Calculated properties

Crystal & Symmetry & System & Theory & Remark & Result & measured \\
\hline
n = 2 Ruddlesden–Popper Sr$_3$Ti$_2$O$_7$ & - & - & DFT (PBEsol) & this method missed its lab check & calculated energy band gap 1.92 eV & band gap = 3.44 eV (powder, 295 K, diffuse reflectance) \\
the aqueous cleavage of the Si-Ge bond of SiH3-GeH3 (a cluster model of SiGe) by water & - & 3 further explicit waters, in pure water, direct path with no adduct & ωB97M-V/C-PCM//B3LYP-D4 & this method missed its lab check; the change with temperature is unreliable; ωB97M-V's barriers for Ge and SiGe are far above those from measured etch rates & log10 of the reaction rate per bond in 1/s from the Eyring equation for pure water at 80 °C -5.6; log10 of the reaction rate per bond in 1/s from the Eyring equation for pure water at 160 °C -3.6 & - \\
neutral Sc atom interacting with a second neutral Sc atom in vacuum & - & lowest-energy electronic solution found, classical scattering integral over the repulsive part of the pair potential, energy as E$_{CM}$ & scalar-relativistic LDA & not checked against measurements & momentum-transport cross section for collisions at 100 eV 3.27 Å²; momentum-transport cross section for collisions at 300 eV 1.91 Å²; momentum-transport cross section for collisions at 1000 eV 0.958 Å²; momentum-transport cross section for collisions at 3000 eV 0.442 Å² & - \\
monoclinic HfO$_2$ & P2$_1$/c, No. 14 & Co$_{\mathrm{Hf}}$, spin-polarized, total moment 3 μB at charge state +2 and 2 μB at charge state +1, not the lowest-energy structure but a metastable one at charge state +1 & hybrid DFT (HSE06) & the same atoms are lower as another defect; the spin is unsure; a real capture probably passes through an excited state; the host also self-traps holes; from an extrapolated curve; such barriers missed their lab check, and real ones can be far lower & hole capture barrier from Marcus theory (initial charge state +1) 0.08 eV & - \\
β-Si$_3$N$_4$(0001) surface with 6.0 NH$_2$ and 6.0 NH groups per nm² & - & Cl atom (in AlCl2H5HfN3; bonded to Al) of the adsorbed product of the step Hf-N-H* + AlCl3 → Hf-N-AlCl2* + HCl (earlier: HfCl4 binds at N-H and loses Cl as HCl, then NH3 replaces the grafted group's Cl with NH2, releasing HCl (three times)), surface concentration Γ = 0.67 nm⁻² & r²SCAN ΔSCF on r²SCAN+rVV10 geometries & its lab check passed, but had no case like this; the product may have lower forms & Cl 2p3/2 BE (vs. E$_{vac}$ of the adsorbate-free surface, one-point calibration to experiment) 202.58 eV & - \\
amorphous In-Ga-Zn oxide (In:Ga:Zn = 3:1:2) & - & O atom (neighbours Ga at 1.94 Å (which has 6 O), Zn at 1.99 Å (5 O), In at 2.05 Å (3 O), Zn at 2.33 Å (5 O); 3.69 Å from the defect) at an O vacancy (charge +1; the missing O was bonded to 1 In, 2 Ga and 1 Zn; nearest metals In at 1.8 Å, Ga at 2.1 Å, Zn at 2.1 Å, Ga at 2.2 Å and In at 3.8 Å) & LAK on r²SCAN geometries & a learned potential made the glass; it may ionize in a larger cell; this form is never the stable one in HSE06 & s-projected atomic spin population (PAW sphere) 0.003 electrons; spin-up minus spin-down p occupancy of the atom's PAW sphere 0.038 electrons & - \\
InGaZnO$_4$ in a low-density amorphous state at 5.53 g/cm³ & - & O atom (of a hydroxyl; neighbours Ga at 1.98 Å (which has 5 O), Zn at 2.04 Å (5 O), Ga at 2.26 Å (5 O); H at 0.967 Å; 0.97 Å from the defect) at interstitial H (charge +1; as a hydroxyl; nearest metals Zn at 2.4 Å, Ga at 2.6 Å, Ga at 2.6 Å, In at 3.1 Å and Zn at 3.2 Å) & r²SCAN ΔSCF & a learned potential made the glass; without the cell's charged background, about 0.2 eV higher per unit of positive charge & XPS chemical shift ΔE$_b$ of the O 1s level relative to its mean in the defect-free film 1.79 eV & - \\
clean α-Al$_2$O$_3$(0001) & - & intact adsorbed acetic acid, surface concentration Γ = 0.73 nm⁻² & r²SCAN on r²SCAN+rVV10 geometries & at best metastable, as a reacted form is lower & ΔE$_{vac}$ (adsorbate-covered minus adsorbate-free surface) -0.75 eV & - \\